{"compound": "SnPt3S6Se2", "space_group": "P3m1", "method": "PBE+D3(BJ)", "energy of formation [eV per atom]": -0.4}
{"compound": "Cs₄HfSnCl₁₂", "space_group": "#166", "method": "PET-OMat-S (machine-learned potential)", "lowest optical phonon at the zone centre (negative if imaginary) [cm⁻¹]": 20.13}
{"compound": "TiGeSiN₄", "space_group": "#6", "method": "PET-OMAD-S+D3(BJ) (machine-learned potential)", "shear modulus (Hill average) [GPa]": 50.30, "Young's modulus (Hill average) [GPa]": 130.7, "Poisson's ratio (Hill average)": 0.300, "longitudinal speed of sound in a polycrystal [km/s]": 6.544, "transverse speed of sound in a polycrystal [km/s]": 3.501, "elastic Debye temperature [K]": 510.9}
{"compound": "FeAg₃", "space_group": "#221", "method": "PET-OMat-S (machine-learned potential)", "remark": "not the ground state", "bulk modulus [GPa]": 98}
{"compound": "MgSb2", "space_group": "Amm2", "method": "PBE", "remark": "doubtful: it includes the strain energy of another functional's geometry", "energy relative to the P21/m structure [meV/atom]": 45.60}
{"compound": "Y₂InGaN₄", "space_group": "#160", "method": "HSE06", "calculated band gap [eV]": 2.1}
{"compound": "ZrS₂ (zirconium(IV) sulfide)", "space_group": "#14", "method": "HSE06@PBE", "calculated band gap [eV]": 1.6, "measured": "ZrS2 (P-3m1): band gap 1.82 eV"}
{"compound": "ZrMoN2", "space_group": "P-6m2", "method": "PBE", "energy of formation [eV per atom]": -0.9}
{"compound": "rutile titania", "system": "biaxial ε_∥ = +0.75%, (001) plane", "method": "GW (G₀W₀@PBE)", "calculated band gap [eV]": 3.2, "measured": "unstrained TiO2 (rutile, P42/mnm): band gap 3.0 eV"}
{"compound": "Sc₂InN₃", "space_group": "#164", "method": "HSEsol", "calculated band gap [eV]": 2.1}
{"compound": "hexagonal close-packed zinc metal", "system": "+2% [0001] uniaxial strain", "method": "PBE", "density of states within about 0.2 eV of the Fermi level [states/eV per atom]": 0.193, "uniaxial stress, positive in tension [GPa]": 2.317}
{"compound": "HfCoSi", "space_group": "#216", "system": "-2.25% (110) biaxial strain, out-of-plane dimension fixed", "method": "PBEsol", "mean distance to the nearest neighbour [Å]": 2.421, "shortest distance from Co to its first shell of neighbours [Å]": 2.416, "longest distance from Co to its first shell of neighbours [Å]": 2.463}
{"compound": "NbSn₃S₈", "space_group": "#166", "method": "PBE", "density [g/cm³]": 4.034, "mean distance to the nearest neighbour [Å]": 2.546, "lattice constant a [Å]": 7.491, "lattice constant c [Å]": 17.93, "mean distance from the Nb site to its 6 nearest neighbours [Å]": 2.495}
{"compound": "BiSeI (bismuth selenide iodide)", "space_group": "#62", "system": "+1.6% [010] uniaxial strain", "method": "PBE+D3(BJ)", "remark": "doubtful", "hole mass (harmonic mean over directions) [m_e]": 0.714}
{"compound": "Hf₂ZrTiO₈", "space_group": "#35", "method": "PBE", "hole mass (harmonic mean over directions) [m_e]": 2.149}
{"compound": "WSi₂ (tungsten silicide)", "space_group": "#71", "system": "using the TiSi₂ cell parameters", "method": "PBE+SOC", "density of states within about 0.2 eV of the Fermi level [states/eV per atom]": 0.304, "mean Fermi velocity [10⁵ m/s]": 5.772}
{"compound": "Ca₄BiI₅", "space_group": "#139", "method": "revPBE+D3(BJ)", "calculated smallest direct gap [eV]": 1.743}
{"compound": "Ga₃PAs₂", "space_group": "#9", "system": "biaxial ε_∥ = +0.75%, (010) plane", "method": "r2SCAN", "lattice constant a [Å]": 6.899, "lattice constant b [Å]": 11.82, "lattice constant c [Å]": 6.898, "density [g/cm³]": 4.884, "mean distance to the nearest neighbour [Å]": 2.401, "shortest distance from P to its first shell of neighbours [Å]": 2.373}
{"compound": "AlGa₃N₂AsP", "space_group": "#8", "method": "PBEsol", "volume [Å³ per atom]": 16}
{"compound": "InGaAlN₃", "space_group": "#9", "system": "biaxial ε_∥ = +1.2%, (100) plane", "method": "PBEsol", "energy relative to the unstrained cell [meV/atom]": 3.252, "mean in-plane stress, positive in tension [GPa]": 3.882}
{"compound": "KMnBi", "space_group": "#129", "method": "PBEsol", "shear modulus (Hill average) [GPa]": 14.25, "Young's modulus (Hill average) [GPa]": 35.22, "largest spin moment on one atom [μB]": 3.856, "Poisson's ratio (Hill average)": 0.236, "longitudinal speed of sound in a polycrystal [km/s]": 2.691, "measured": "ordered moment 4.5 μB (powder, for Mn, 8.5 K, neutron diffraction)"}
{"compound": "ScAgZr₂O₆", "space_group": "#121", "method": "PBEsol", "density [g/cm³]": 5.765, "mean distance to the nearest neighbour [Å]": 2.147, "lattice constant a [Å]": 5.470, "lattice constant c [Å]": 8.303, "mean distance from the Zr site to its 6 nearest neighbours [Å]": 2.078}
{"compound": "TiCrAlC", "space_group": "#186", "method": "PET-OMat-S (machine-learned potential)", "bulk modulus [GPa]": 141}
{"compound": "V₂TaMoO₈", "space_group": "#65", "method": "LDA", "net moment [μB per atom]": 0.3}